{"compound": "TiCo", "space_group": "Pm-3m", "method": "MACE-MPA-0 (machine-learned potential)", "remark": "not the ground state", "volume [Å³/atom]": 13.3}
{"compound": "orthorhombic Ni2PdPtFe4", "space_group": "Cmmm, #65", "system": "at 2.5 GPa", "method": "DFT-PBEsol", "volume [Å³/atom]": 11.9}
{"compound": "AlB2-type titanium diboride", "system": "ε_[11-20] = +2.4%, uniaxial", "measured": "unstrained TiB2 (P6/mmm): volume 8.55 Å³/atom (diffraction)", "method": "DFT-HSE06", "volume [Å³/atom]": 8.5}
{"compound": "rhombohedral AlCr2ScO6", "space_group": "R3, #146", "method": "LDA+U", "remark": "without LO-TO splitting", "top optical phonon [cm-1]": 683}
{"compound": "tetragonal Rh2CrMg", "space_group": "P4/mmm, #123", "method": "PBEsol+DMFT", "theoretical band gap [eV]": 0.00}
{"compound": "Ta11Mo", "space_group": "Immm", "method": "PET-MAD-S 1.6 (machine-learned potential)", "energy of formation [eV/atom]": -0.03}
{"compound": "tetragonal Al5Ni3PtCo", "space_group": "I4mm, #107", "system": "under biaxial strain of +3% in the (001) plane", "method": "CHGNet 0.3.0 (machine-learned potential)", "volume [Å³/atom]": 12.7}
{"compound": "tetragonal In2AuTi3", "space_group": "P4/mmm, #123", "method": "DFT-PBEsol", "volume [Å³/atom]": 17.7}
{"compound": "triclinic C14H10N4", "space_group": "P-1, #2", "method": "r²SCAN+D3(BJ)", "remark": "doubtful", "hole mass (harmonic mean over directions) [m_e]": 2.631}
{"compound": "monoclinic barium bismuthate", "space_group": "C2/m, #12", "system": "at 3 GPa", "measured": "BaBiO3 (C2/m) at ambient pressure: volume 16.35 Å³/atom (diffraction)", "method": "DFT-PBEsol", "volume [Å³/atom]": 16.0}
{"compound": "monoclinic Zn2Co2Ce3", "space_group": "C2/m, #12", "method": "PET-OMat-S (machine-learned potential)", "lowest optical phonon at the zone centre (negative if imaginary) [cm⁻¹]": 41.62}
{"compound": "orthorhombic HgBa2As2", "space_group": "Cmc21, #36", "method": "M08-SO", "theoretical band gap [eV]": 1.75}